DFT (PBEsol) predicts that the (010) face of Sc3AsTe3 (No. 11) (3.9 Å thick film) has an ionization potential of 5.19 eV. DFT-LDA gives a freestanding sheet of Sc2S3 (No. 164) (3-layer slab) a calculated band gap of 1.68 eV. Experiment gives Sc2S3 (Fddd) an optical gap of 2.53 eV (at an unstated temperature, by diffuse reflectance, on a powder). BEEF-vdW gives a sheet of TaMo3S4Se4 (Pm) (2 layers) (remark: doubtful) a work function of 5.67 eV. HSE03 gives Y2Ir4GeSi3 (No. 115) a density of states within about 0.4 eV of the Fermi level of 0.401 states/eV per atom. r2SCAN meta-GGA gives ScRh2Si2 (No. 139) a density of states within about 0.4 eV of the Fermi level of 0.407 states/eV per atom. r2SCAN+rVV10 gives Rh substituting for Ni in MoNiAl10 (R-3) (1 in 4) a substitution energy of -1.61 eV. PBE0-1/3 gives O_S (site 2 of 6) in ScAs3S6 (No. 11) (on 1 of 24 sublattice sites) a calculated widest gap near the Fermi level of 2.440 eV and a calculated gap between filled and empty levels of 2.440 eV. DFT (PBEsol) predicts that Fe5Sb4 (No. 87) has an elastic constant C13 of 79.09 GPa, an elastic constant C33 of 96.46 GPa, an elastic constant C44 of 62.39 GPa, a largest spin moment on one atom of 2.121 μB, a Poisson's ratio (Hill average) of 0.333 and a longitudinal speed of sound in a polycrystal of 4.140 km/s. BEEF-vdW gives CaPtAl (No. 57) a density of states within about 0.4 eV of the Fermi level of 0.448 states/eV per atom. PET-OMat-S (machine-learned potential) gives HfNi2Cu (No. 139) a formation energy of -0.37 eV per atom. r2SCAN meta-GGA gives La_Ca in CaRh3Sn2 (No. 183) (on 1 of 6 sublattice sites) a substitution energy of -1.11 eV. r2SCAN meta-GGA predicts that Ba6Pt2Au (No. 162) has a lattice constant a of 8.026 Å and a lattice constant c of 7.675 Å. r2SCAN+SOC predicts that the (100) surface of LaIr2B2C (I4/mmm) (7.7 Å film) has a surface energy of 2.12 J/m². HSE06 hybrid DFT gives Na substituting for Ca in BaCaIr2N2 (P-4m2) (1 in 4) (remark: doubtful) a density of states within about 0.4 eV of the Fermi level of 0.236 states/eV per atom. DFT (PBEsol) gives V4Co5Sb5 (No. 82) a calculated widest gap near the Fermi level of 0.620 eV and a calculated gap between filled and empty levels of 0.620 eV. DFT-LDA gives the (110) face of TaRu2Fe (No. 225) (8.6 Å thick film) (remark: doubtful: it includes the strain energy of another functional's geometry) a surface energy of 3.08 J/m². rMS-RPBEl predicts that Sb_Ta (site 4 of 4) in a sheet of Ta4WSe10 (on 1 of 8 sublattice sites) has a work function of 5.25 eV. r2SCAN meta-GGA predicts that the (100) face of ordered Ta0.5Nb0.5Se4 (No. 89) (11.8 Å thick film) has a work function of 5.40 eV. RS-DDH predicts that ordered Cd0.25Zn0.75S (No. 160) has a calculated widest gap near the Fermi level of 2.935 eV and a calculated gap between filled and empty levels of 2.935 eV. In experiments on Cd0.25Zn0.75S (alloy, P63mc), the band gap is 3.2 eV (film, optical absorption). HSE06 hybrid DFT predicts that Ir_Hf⁰ in HfIr2In (No. 139) (32-site supercell, all Δμ = 0 relative to the elemental phases) (remark: doubtful: it includes the strain energy of another functional's geometry) has a formation energy of 3.41 eV. DFT (PBEsol) predicts that the (10-10) face of Sc2Pd3Al (No. 164) (3.9 Å thick film) has a density of states within about 0.2 eV of the Fermi level of 0.736 states/eV per atom. HISS gives the (100) face of GaAlAsSb (No. 25) (14.6 Å thick film) a calculated smallest direct gap of 1.502 eV. DFT (PBEsol) gives P_C (site 6 of 6) in GeSiC3 (No. 8) (on 1 of 18 sublattice sites) a density of states within about 0.4 eV of the Fermi level of 0.144 states/eV per atom. DFT (PBEsol) predicts that H_i⁰ in K2MnSe2 (No. 72) (supercell size: 30 atoms) (remark: not the ground state; doubtful) has a largest spin moment on one atom of 4.211 μB.